DFT results

crystal	space group	experiment	method	V/N [Å³ per atom]
CaAu₄P₂	P4₂/mnm, No. 136	-	r²SCAN	19.0
YbPd₂Si	Pnma, No. 62	volume 16.92 Å³/atom (298 K, diffraction)	GGA-PBEsol	16.9
K₂SrZn₂Se₂S₂	Cm, No. 8	-	HSE	27.6
PdAu₄Ag₄	I4/mmm, No. 139	-	MACE-MPA-0 (machine-learned potential)	17.6
cubic strontium stannate	Pm3̄m, No. 221	SrSnO3 (Pnma): volume 13.13 Å³/atom (diffraction)	AM05	13.7
silver antimony sulfide (AgSbS₂)	P4mm, No. 99	AgSbS2 (C2/c): volume 23.17 Å³/atom (diffraction)	rMS-RPBEl	22.6
Bi2Pd	Fm-3m	Bi2Pd (I4/mmm): volume 24.46 Å³/atom (diffraction)	GGA-PBEsol	25.6
BaCaCdAs₂	Cmc2₁, No. 36	-	GGA-PBEsol	27.4
W₃CrB₄	Imm2, No. 44	-	GGA-PBEsol	9.8
Rb2AgCl7	C2/m	-	GGA-PBEsol	29.2
AgBrCl	P21/m	-	r²SCAN+D3(BJ)	25.7
Zr2Pd2Au	Cmcm	-	r²SCAN	18.3
Hf₈Co₄Cu₃Rh	I4/mmm, No. 139	-	GGA-PBEsol	15.7
ilmenite-type zinc metagermanate	R3̄, No. 148	-	r²SCAN	9.9
Rh3Ni	Fmmm	-	PET-OMat-S (machine-learned potential)	13.3
HfAl₂Ga	F222, No. 22	-	LDA	16.3
carbon nitride imide (HC₂N₃)	-	-	PET-MAD-S 1.6 (machine-learned potential)	5.7
SnHg₃Mg₄S₆Te₂	I4mm, No. 107	-	r²SCAN	23.5
Ba2UMnS6	Fm-3m	-	SOGGA	23.4
ordered Cd₀.₇₅Hg₀.₂₅S	Amm2, No. 38	-	HSE12	25.5
Ta₅Rh₄Pd	P4/mmm, No. 123	-	MACE-MPA-0 (machine-learned potential)	16.1
Ti₂MoCo	P4/mmm, No. 123	-	MS-PBEl	14.6
CsK₃NiO₄	Cm, No. 8	-	GGA-PBEsol	18.9
SrLa₂	P3̄m1, No. 164	-	r²SCAN+D4	42.6